DFT results

With HSE06, we obtain for trigonal CaMg$_{5}$P$_{4}$ (P$\bar{3}$m1) an average volume per atom of 20.4 Å³ per atom.
Experimentally, S2Br2 (Aea2) has a volume of 30.02 Å³/atom (diffraction). Calculations on orthorhombic S$_{2}$Br$_{2}$ (Aea2) with rev-vdW-DF2 yield an average volume per atom of 33.8 Å³ per atom.
With PBE, we obtain for orthorhombic LiSbO$_{3}$ (Pnna) a heat of formation of -1.65 eV/atom.
With r2SCAN, we obtain for orthorhombic Li$_{2}$CuCrO$_{4}$ (Imma) a theoretical density of 4.65 g/cm^3, a signed distance to the hull of all other phases (positive above) of 46 meV/atom, a cohesive energy of 4.59 eV/atom and an electronic density of states at the Fermi level N(E$_{F}$) of 0.06 per eV per atom.